Na2Ge(OH)6 [No. 148] was studied in r²SCAN+rVV10, where its magnetic moment equals 0.00 μB/atom.
MgHgTe2 [No. 160] was studied in DFT (r2SCAN), where its formation energy from the elements equals -0.62 eV/atom.
PbW2O8 [P2/c] was studied in Boltzmann equation in the hybrid HSE06, where its proportion of κ_lat carried by interband phonon tunnelling at 300 K in HSE06 equals 5.59 %, its HSE06 Boltzmann-transport lattice thermal conductivity anisotropy (highest/lowest direction) at 300 K equals 1.37, its lattice thermal conductivity along the least conductive direction at 300 K (BTE, HSE06) equals 4.86 W/mK, its mode-averaged phonon linewidth normalized by frequency at 300 K with the HSE06 hybrid functional equals 1.9 % and its mean phonon thermal conductivity at 300 K from Boltzmann transport with the HSE06 hybrid functional equals 5.49 W/mK.
Within DFT (r2SCAN), a (31-42)-oriented skutterudite Sn3Ir2Se3 surface [No. 148] is found to have a specific surface energy of 1.06 J/m^2.
Pb15TiO17 [No. 25] was studied in DFT (r2SCAN), where its formation energy from the elements equals -1.44 eV/atom.
Within DFT (r2SCAN), a (010)-oriented Sc3AsS2 surface [No. 71] is found to have a specific surface energy of 0.66 J/m^2.
Within Boltzmann equation in r²SCAN+U, with Rb's mass set to 39.1, RbMnIO6 [P312] (temperature: 300, mass of: Rb, mass: 39.1) (remark: without scattering by spins) is found to have a κ_lat,b(300 K) from r²SCAN+U BTE calculations with the mass of one atomic species changed of 10.88 W/mK and a c-axis lattice thermal conductivity at 300 K from the Boltzmann transport equation in r2SCAN+U with the atomic mass of one element modified of 1.59 W/mK.
Within r²SCAN+rVV10, Ba5In2Sb6 [No. 55] is found to have a K0 of 34 GPa.
Within DFT (r2SCAN), ZrVAs [I4/mmm] is found to have an average volume per atom of 16.8 Å³ per atom.
Within the Boltzmann equation for a metal (r²SCAN, scaled by Ziman's formula, with PBEsol's spin-orbit correction), Pt2InBi [No. 187] is found to have a phonon contribution to the resistivity at 77 K from Ziman's formula with the r2SCAN functional and any spin-orbit coupling (SOC) correction of 3.42 micro-ohm cm.
monoclinic Cu6Sn5 was studied in DFT (r2SCAN), where its fraction of the positive contribution to thermal expansion canceled by modes with negative Grüneisen parameters at 300 K (r2SCAN) equals 0.00 %, its orientationally averaged coefficient of linear thermal expansion αL at 300 K from fully quasiharmonic r²SCAN calculations equals 20.0 ppm/°C and its mean linear CTE (300–1000 K) mismatch with 8 × 10⁻⁶/K (r2SCAN) equals 10.27 ppm/°C. In the lab, it shows a linear thermal expansion coefficient of 16.3 10⁻⁶/K (η, monoclinic, 298 to 333 K).
Ba2NbN3 [C2/c] was studied in Boltzmann equation in r²SCAN, where its fraction of the phonon thermal conductivity carried by interband tunneling at 300 K (r2SCAN BTE) equals 16.95 %, its κph anisotropy ratio (max/min, 300 K, r2SCAN-BTE) equals 1.37, its smallest principal value of the lattice thermal conductivity tensor at 300 K from the Boltzmann transport equation with r²SCAN equals 1.66 W/mK, its mean phonon Γ/ω at 300 K (r2SCAN BTE) equals 2.86 % and its r²SCAN-calculated mean κph at 300 K equals 1.87 W/mK.
Within r²SCAN+rVV10, Au2SnF8 [No. 2] is found to have an a-axis lattice thermal conductivity at 300 K (r2SCAN, phonon BTE) of 1.99 W/mK, a BTE-calculated b-direction phonon thermal conductivity κph at 300 K in r2SCAN of 1.29 W/mK, a κL,c(300 K) from DFT (r2SCAN) + phonon BTE of 1.66 W/mK, a Λ at κ_cum/κL = 0.5 (r2SCAN phonon BTE, 300 K) of 8.5 nm, a κL (avg., isotopically pure, 300 K, r2SCAN-BTE) of 1.68 W/mK and a τ_4ph⁻¹/τ_tot⁻¹ for heat-carrying modes (r2SCAN-BTE, T = 300 K) of 22.6 %.
Within r²SCAN+rVV10, MgGa2Te4 [No. 82] is found to have a K0 of 32 GPa.
Within a sum over the Fermi surface (r²SCAN on LDA's structure, without spin-orbit coupling), Pt2Te3 [No. 166] is found to have a root mean square Fermi velocity of 7.47 10⁵ m/s, a product of bulk resistivity and electron mean free path of 24.8 10⁻¹⁶ Ω m², a ρλ along the best axis of 19.4 10⁻¹⁶ Ω m², a ρ0λ along the worst transport axis of 56.3 10⁻¹⁶ Ω m² and a spin polarization of the current (negative for minority spin) of 0.00 %.
Within Boltzmann equation in the hybrid HSE06, CaZr(AsO4)2 [No. 119] is found to have a coherence fraction κC/κL at 300 K (HSE06, BTE) of 4.38 %, a HSE06 Boltzmann-transport lattice thermal conductivity anisotropy (highest/lowest direction) at 300 K of 1.49, a lattice thermal conductivity along the least conductive direction at 300 K (BTE, HSE06) of 7.24 W/mK, a mode-averaged phonon linewidth normalized by frequency at 300 K with the HSE06 hybrid functional of 1.6 % and a mean phonon thermal conductivity at 300 K from Boltzmann transport with the HSE06 hybrid functional of 8.42 W/mK.
Within G0W0 with the Wannier-Mott model (from r²SCAN), chalcopyrite ZnSiAs2 [No. 122] (remark: with the binding by the Wannier-Mott model) is found to have a calculated G0W0+BSE optical gap of 1.92 eV and a G0W0-BSE energy of the first direct exciton of 1.92 eV. Experimentally, it has a band gap of 1.7 eV (chalcopyrite, 300 K, direct).
Within r²SCAN+rVV10, a (103)-oriented BaLaO surface [No. 129] is found to have a specific surface energy of 0.54 J/m^2.
Within DFT (r2SCAN), Lu4Ru7Ge6 [No. 229] is found to have an average volume per atom of 16.5 Å³ per atom. Experiment gives Lu4Ru7Ge6 (Im-3m) a volume of 16.45 Å³/atom (diffraction).
Within hybrid DFT (HSE06), Al2SnTe [No. 122] is found to have a HSE06 BTE lattice thermal conductivity κL in the best-conducting direction at 300 K of 19.06 W/mK.
Within DFT (r2SCAN), kesterite Ag2FeSnS4 is found to have a Λ at κ_cum/κL = 0.5 (r2SCAN phonon BTE, 300 K) of 27.4 nm and a τ_4ph⁻¹/τ_tot⁻¹ for heat-carrying modes (r2SCAN-BTE, T = 300 K) of 30.7 %.
Ba2LaO3 [No. 71] was studied in DFT (r2SCAN), where its density equals 6.53 g/cm³, its E_hull (compound itself excluded from the hull) equals 60 meV per atom, its cohesive energy equals 5.62 eV/atom and its total DOS at the Fermi energy equals 0.27 per eV per atom.
In2Ge2O7 [Fd-3m] was studied in r²SCAN, without spin-orbit coupling, over all directions, where its electron band mass equals 0.23 m_e.
NiZnSn [F-43m] was studied in r²SCAN+rVV10, where its K0 equals 114 GPa.